First-principles data

Crystal  Space group  System  Functional  Remark  Result  expt.
trigonal MoSSe  P3m1  -  rev-vdW-DF2  -  elastic constant C44 12.63 GPa  -
beta-brass (CuZn)  Pm-3m  at 2.5 GPa  DFT-PBE  -  lattice constant a 2.939 Å; density 8.429 g/cm³; mean distance to the nearest neighbour 2.546 Å; shortest distance from Zn to its first shell of neighbours 2.546 Å; longest distance from Zn to its first shell of neighbours 2.546 Å; change in volume -1.985 %  CuZn (zhanghengite, Pm-3m) at ambient pressure: density = 8.32 g/cm³ (calculated from X-ray cell); CuZn (β, CsCl type, Pm-3m) at ambient pressure: a = 2.954 Å
trigonal Hf2MoCN2  P3m1  -0.5% biaxial strain in the (0001) plane  DFT-PBEsol  -  density of states within about 0.2 eV of the Fermi level 0.345 states/eV per atom; energy relative to the unstrained cell 0.903 meV/atom; mean in-plane stress, positive in tension -2.365 GPa  -
cubic Mg3P2  Pn-3m  -  DFT-r2SCAN  -  calculated smallest direct gap 1.529 eV  Mg3P2 (Ia-3): band gap = 1.6 eV (approximate value)
CoAlO3  R-3  -  MS2  doubtful  hole mass (harmonic mean over directions) 3.881 m_e  -
rhombohedral CdSnPAs  R3m  -  PBE+D3(BJ)  doubtful  density of states within about 0.2 eV of the Fermi level 0.080 states/eV per atom  -
trigonal PtBi2  P31m  -3% biaxial strain in the (0001) plane  WC  -  density of states within about 0.2 eV of the Fermi level 0.339 states/eV per atom  -
orthorhombic-I ZrO2  Pbca  -  DFT (LDA)  -  density 5.968 g/cm³; mean distance to the nearest neighbour 2.089 Å; lattice constant a 5.167 Å; lattice constant b 5.253 Å; lattice constant c 10.11 Å; shortest distance from Zr to another atom 2.047 Å  a = 10.086, b = 5.261, c = 5.091 Å (powder, time-of-flight neutron diffraction, on the paper's own axes); ZrO2 (phase not stated): density = 6.1 g/cm³ (structural zirconia ceramic)
monoclinic ZrNb2MoN4  P2/m  on the lattice of TiNb2MoN4  LAK  -  density of states within about 0.2 eV of the Fermi level 0.251 states/eV per atom  -
trigonal BiSb2S3  P3m1  -  PBE+D3(BJ)  -  formation energy -0.3 eV per atom  -
demicheleite-(Br) (BiSBr)  Pnma  +2.4% uniaxial strain along [010]  PBE+D3(BJ)  -  hole mass (harmonic mean over directions) 0.756 m_e; energy relative to the unstrained cell 2.107 meV/atom; uniaxial stress, positive in tension 1.047 GPa  -
orthorhombic ordered TaSi0.5Ge0.5  Pmmm  -  LAK  -  volume 17 Å³ per atom  -
cubic GeHfO3  Pm-3m  -  DFT-HSE06  -  calculated band gap 2.6 eV  -
trigonal MgCd2ZnS4  P3m1  P3m1 order with 40% unlike pairs  DFT-PBEsol  -  lattice constant a 3.994 Å; lattice constant c 13.14 Å; density 4.049 g/cm³; mean distance to the nearest neighbour 2.419 Å  -
cubic LiIn  Pm-3m  -  DFT-r2SCAN  without LO-TO splitting  highest zone-center phonon frequency 301 cm⁻¹  -
MgCu2  Fd-3m  at 15 GPa  EAM (force field)  -  volume 14 Å³ per atom  MgCu2 (Fd-3m) at ambient pressure: volume = 14.42 Å³/atom (diffraction)